Calculated properties

Compound & Space group & Case & experimental value & Method & Remark & Result \\
\hline
Cu2SiTe2Se & Cmc2_1 & - & - & DFT-r2SCAN & - & density 5.62 g/cm³; energy above competing phases 64 meV/atom; cohesive energy 3.41 eV/atom \\
NbPSe & Immm & - & - & DFT-r2SCAN & - & phonon-limited resistivity at 300 K along the best direction in r2SCAN 44.57 μΩ cm \\
Li2PdAl & F-43m & wavelength: 633, thickness: 10 & - & DFT-r2SCAN & - & least plasma energy over polarisations 7.63 eV; ratio of the second-greatest to the greatest of the three principal plasma energies 1; reflectance at 633 nm 87 %; plasmonic quality −ε1/ε2 at 633 nm 3.42; lightness L* 93; redness a* -3 \\
triclinic CaGe2O5 & - & - & - & DFT-HSE06 & - & net magnetic moment 0.00 μB/atom \\
Sc2(SO4)3 & R-3c & - & Sc2(SO4)3 (R-3): formation enthalpy -881 kcal/mol (298 K, solution calorimetry) & DFT-HSE06 & - & formation energy -2.20 eV/atom \\
Zn2TeS & R3m & - & - & derived from AMSET without the carriers' screening of phonons (r2SCAN's bands fitted to HSE06's, with spin-orbit coupling), and from the phonons' Boltzmann equation (r2SCAN+rVV10) & - & peak figure of merit with electrons at 900 K for the lattice scaled from 300 K 0.158 \\
Cr3Ta8O24 & Pmm2 & - & - & r2SCAN+U & - & bulk modulus 192 GPa \\
Y2CoSi2 & C2/m & - & - & DFT-PBEsol & - & shear modulus 67 GPa; Young's modulus 166 GPa \\
Y5BiP4 & R-3m & - & - & DFT-HSE06 & - & theoretical band gap 0.00 eV \\
MgCd3Se4 & P-43m & - & - & G₀W₀@r2SCAN (with r2SCAN's spin-orbit coupling added) & - & theoretical least direct gap by G0W0 with spin-orbit coupling 2.26 eV; theoretical excess of the least direct gap over the band gap by G0W0 with spin-orbit coupling 0.00 eV \\
Ti3Ag & P4/nmm & - & - & r2SCAN, from the Fermi surface & - & mean plasma frequency 3.60 eV \\
InGe3C3N & Pm & (011) surface & - & DFT-r2SCAN & may be polar & surface energy 1.90 J/m2 \\
Ca4CoNi2C5 & C2/m & - & - & r2SCAN+rVV10 & - & bulk modulus 86 GPa \\
Os2AuBe3 & P4/mmm & - & - & DFT-r2SCAN & - & bulk modulus 206 GPa \\
Li3FeF6 & R-3 & - & - & DFT-r2SCAN & with a line 87% as strong at 137 cm⁻¹ & strongest infrared line 475 cm⁻¹ \\
orthorhombic Sr2Ge & Pnma & - & - & r2SCAN+rVV10 & - & formation energy -0.67 eV/atom \\
LiBeP & P4/nmm & - & - & ensemble Monte Carlo (on r2SCAN's valleys corrected by HSE06) & - & fall of the electrons' velocity between the field of its maximum and twice that field 26 %; maximum drift velocity of electrons 1.755 10⁷ cm/s; field at which electrons reach 90% of their maximum velocity 85 kV/cm; electron mobility along the field by Monte Carlo 410 cm²/(V s); field at the electrons' peak velocity 120 kV/cm; mean energy of electrons at 100 kV/cm 0.120 eV \\
Cu3HgTe2 & C2/m & - & - & r2SCAN+rVV10 & - & density 8.17 g/cm³; energy above competing phases 53 meV/atom; cohesive energy 3.06 eV/atom; states at Fermi level 0.37 per eV per atom \\
MgNiMn3O8 & Pmn2_1 & - & - & r2SCAN+U & - & volume 10.1 Å³/atom \\
scheelite SrWO4 & - & - & thermal conductivity 3.133 W/(m K) (in the basal plane, 303.15 K, laser flash diffusivity with DSC specific heat), thermal conductivity 2.948 W/(m K) (along c, 303.15 K, laser flash diffusivity with DSC specific heat) & DFT-r2SCAN & - & lattice thermal conductivity along a at 300 K by the Boltzmann equation in r2SCAN 3.17 W/(m K); lattice thermal conductivity along b at 300 K by the Boltzmann equation in r2SCAN 3.17 W/(m K); lattice thermal conductivity along c at 300 K by the Boltzmann equation in r2SCAN 3.02 W/(m K); free path beyond which half of the heat is carried at 300 K by the Boltzmann equation in r2SCAN 19.2 nm; mean lattice thermal conductivity with one isotope of each element at 300 K by the Boltzmann equation in r2SCAN 3.13 W/(m K); share of the heat-carrying phonons' scattering that is by four-phonon collisions at 300 K by the Boltzmann equation in r2SCAN 6.1 % \\
LaZnAl & P6_3mc & - & - & DFT-r2SCAN & - & formation energy -0.46 eV/atom \\
BiNiIO6 & P-31c & - & - & r2SCAN+U & - & bulk modulus 139 GPa \\
K2Ba2Pt & R-3m & - & - & DFT-r2SCAN & - & density 3.19 g/cm³; energy above competing phases 4 meV/atom; cohesive energy 2.72 eV/atom; states at Fermi level 0.63 per eV per atom \\
LaGaOSe2 & Pca2_1 & - & - & DFT-r2SCAN & - & electronic permittivity by r2SCAN 6.30 \\
CdAlSbS & R3m & - & - & DFT-r2SCAN & - & electron-phonon coupling λ with 0.1 holes per atom in r2SCAN 0.47; logarithmic mean energy of the phonons that couple with 0.1 holes per atom in r2SCAN 10.8 meV; superconducting temperature by anisotropic theory with 0.1 holes per atom in r2SCAN 0.9 K; superconducting temperature with 0.1 holes per atom in r2SCAN 0.9 K \\
Hf4PdC3 & R-3m & - & - & DFT-r2SCAN & - & volume 14.1 Å³/atom \\
YGaN2 & Pna21 & - & - & DFT-r2SCAN & - & net magnetic moment 0.00 μB/atom \\
K3Sc(BO3)2 & P-3m1 & - & - & r2SCAN0 & - & theoretical band gap 5.50 eV \\
Ca3Co4Ge4 & I-43m & - & - & DFT-r2SCAN & - & bulk modulus 83 GPa \\
NaGaGe2O6 clinopyroxene & - & - & - & r2SCANh & - & theoretical least direct gap 4.92 eV; density 4.90 g/cm³; energy above competing phases -8 meV/atom \\
Gd2Mo3O12 & C2/c & - & Gd2Mo3O12 (phase not stated): density 4.58 g/cm³ (single crystal) & r2SCAN+U+rVV10 & - & density 5.74 g/cm³; energy above competing phases -29 meV/atom \\
SnGeTe2 & R3m & - & - & r2SCAN+rVV10 & - & shear modulus 24 GPa; Young's modulus 58 GPa \\